First-principles data

* SnSiO₄ [C2, monoclinic]: PBE mean electron effective mass 0.64 electron masses
* NiZnGa₂ [P3̄m1, trigonal], at 2 GPa: PBEsol lowest optical phonon at the zone centre (negative if imaginary) 131.2 cm⁻¹
* cubic PbZrO₃ [Pm3̄m, cubic]: RPBE (remark: without LO-TO splitting) highest zone-center phonon frequency 507 cm⁻¹
* InGaAsBi [Pmm2, orthorhombic]: PBE density 6.180 g/cm³, mean distance to the nearest neighbour 2.660 Å, lattice constant a 4.404 Å, lattice constant b 4.479 Å, lattice constant c 6.381 Å, mean distance from the Bi site to its 4 nearest neighbours 2.830 Å
* LiRuCd₂ [Fm3̄m, cubic]: PBE density 8.063 g/cm³, mean distance to the nearest neighbour 2.813 Å, lattice constant a 6.497 Å, mean distance from the Cd site to its 8 nearest neighbours 2.813 Å
* FeCl₃, 2D sheet: HSE06 calculated band gap 3.08 eV
* RbLaF₄ [R3̄m, rhombohedral]: PBE0@PBE (remark: doubtful: the result may have an error that comes from the set-up or the analysis) calculated band gap 11.56 eV
* MnFePtNi5 [Pmmm]: PBE density of states within about 0.2 eV of the Fermi level 0.689 states/eV per atom, spin polarisation near the Fermi level -41.87 %, largest spin moment on one atom 3.382 μB
* CuAu-ordered GaAlN₂ [P4̄m2, tetragonal], uniaxial strain ∥ [001]: +1.5%: PBE static dielectric constant 9.7
* RbMg₄ScAs₄ [P2/m, monoclinic]: PET-OMat-S (machine-learned potential) (remark: without LO-TO splitting) highest zone-center phonon frequency 306 cm⁻¹
* wurtzite ZnTe [P6₃mc, hexagonal]: PBE+SOC calculated smallest direct gap 1.109 eV [observed: ZnTe (P63mc): band gap = 2.3 eV (nanostructure, micro-photoluminescence of single nanowires at room temperature)]
* diamond-cubic Ge [Fd-3m]: LDA calculated smallest direct gap 0.302 eV
* Pb2TiNbO6 [P4/mmm], at 5 GPa: PBEsol lattice constant a 3.952 Å, lattice constant c 7.894 Å, density 8.771 g/cm³, mean distance to the nearest neighbour 2.113 Å, shortest distance from O to its first shell of neighbours 1.953 Å, longest distance from O to its first shell of neighbours 1.994 Å
* cubic MnZrF₆: MACE-MPA-0 (machine-learned potential) bulk modulus 82 GPa
* ZrSe₂ [P3̄m1, trigonal]: SevenNet-l3i5+D3(BJ) (machine-learned potential) volume 24.7 Å³ per atom
* MoCrB₈ [C2/m, monoclinic], at 6 GPa: PBE density of states within about 0.2 eV of the Fermi level 0.100 states/eV per atom
* Al4As3Sb [Cm], +3% biaxial strain in the (010) plane: SevenNet-0+D3(BJ) (machine-learned potential) volume 25.0 Å³ per atom
* TiSi₂O₆ [C2, monoclinic]: PBEsol shortest distance from Ti to its first shell of neighbours 1.802 Å, longest distance from Ti to its first shell of neighbours 1.807 Å
* rhombohedral BaTiO₃, ε_biax = +2% in the (0001) plane, all other strains zero: PBEsol mean distance to the nearest neighbour 2.051 Å, shortest distance from Ba to its first shell of neighbours 2.774 Å, longest distance from Ba to its first shell of neighbours 2.931 Å
* CsPbCl₃ [R3m, rhombohedral], ε_biax = -1% in the (0001) plane: PBEsol lattice constant a 7.858 Å, lattice constant c 9.933 Å, density 4.187 g/cm³, mean distance to the nearest neighbour 2.980 Å, shortest distance from Cs to its first shell of neighbours 3.682 Å, longest distance from Cs to its first shell of neighbours 4.352 Å [observed: unstrained CsPbCl3 (cubic perovskite, Pm-3m): density = 4.168 g/cm³ (323 K, X-ray density)]
* Cd₂SeTe [P3m1, trigonal], ε_biax = +1.6% in the (0001) plane: PBE (remark: doubtful: the gap is so narrow that the bands may be inverted) mean electron effective mass 0.04 electron masses
* La₂YLuO₆ [Pm, monoclinic]: SevenNet-0 (machine-learned potential) shear modulus (Hill average) 35.53 GPa, Young's modulus (Hill average) 93.10 GPa, Poisson's ratio (Hill average) 0.310, longitudinal speed of sound in a polycrystal 4.327 km/s, transverse speed of sound in a polycrystal 2.269 km/s, elastic Debye temperature 304.1 K
* Nb₂CAs MAX phase [P6₃/mmc, hexagonal], ε_biax = -0.75% in the (0001) plane: TPSS calculated band gap 0.00 eV [observed: unstrained Nb2CAs (MAX phase, P63/mmc): band gap = 0 eV (a metal, no gap)]
* In4Te2SeS [P3m1], +1% uniaxial strain along [11-20]: HSE06 (remark: doubtful: the step to a band edge, which was taken from another method's bands, may not hold here) calculated band gap 0.43 eV